Simulation summary

When TiWN2 (P4/mmm, tetragonal) is calculated with DFT (PBEsol), the formation energy is -1.0 eV per atom. We ran PBE+D3(BJ) on AgAuI2 (P3m1, trigonal) and found that its mean electron effective mass is 0.17 electron masses. We ran TPSS on ZrTi3Si4 (Pmmm, orthorhombic) (remark: doubtful: it includes the strain energy of another functional's geometry) and found that its formation energy is -0.6 eV per atom. When Al4HfTiO10 (Amm2) is calculated with DFT (r2SCAN), the volume is 11 Å³ per atom. When TiPdNi2Si4 (Pm, monoclinic) is calculated with DFT-LDA, the formation energy is -0.5 eV per atom. We ran DFT (r2SCAN) on Ni4SiGe3 (Pmn21) and found that its longest distance from Si to its first shell of neighbours is 2.410 Å. When LaLuScAlO6 (R3, rhombohedral) is calculated with WC (remark: doubtful: it includes the strain energy of another functional's geometry), the formation energy is -3.4 eV per atom. When AuInSn (F-43m, cubic) is calculated with PET-OMat-S (machine-learned potential), the lowest optical phonon at the zone centre (negative if imaginary) is 100.4 cm⁻¹. We ran DFT (PBE) on K3RbSeTe4 (Imm2, orthorhombic) ((001)-plane biaxial strain: -1.5%, cell clamped out of plane) and found that its energy relative to the unstrained cell is 2.471 meV/atom and its mean in-plane stress, positive in tension is -0.475 GPa. When alpha-quartz SiO2 is calculated with DFT (r2SCAN), the volume is 13 Å³ per atom. Experiment gives it a volume of 12.58 Å³/atom (298 K, diffraction). When Zr3Si3N8 (P-6, hexagonal) is calculated with hybrid DFT (HSE06), the calculated smallest direct gap is 3.274 eV. We ran PET-OMat-S (machine-learned potential) on PdSi (Pmmn, orthorhombic) (at 1.5 GPa) and found that its volume is 14 Å³ per atom. In experiments on PdSi (Pnma) at ambient pressure, the volume is 14.51 Å³/atom (diffraction). When rutile SnO2 (P42/mnm) is calculated with PBE+D3(BJ), the hole mass (harmonic mean over directions) is 1.441 m_e. We ran PET-MAD-S 1.6 (machine-learned potential) on Zr6CN3 (R3, rhombohedral) (biaxially strained by -1.5% in the (0001) plane) and found that its energy relative to the unstrained cell is 7.499 meV/atom and its mean in-plane stress, positive in tension is -5.557 GPa. When alpha-GaPO4 (biaxially strained by +1.2% in the (0001) plane) is calculated with DFT (PBE), the calculated smallest direct gap is 4.488 eV. In the lab, unstrained GaPO4 (P3121) shows a band gap of 7.1 eV. We ran hybrid DFT (HSE06) on a 2D slab of Zn2SeTe and found that its calculated band gap is 0.0 eV.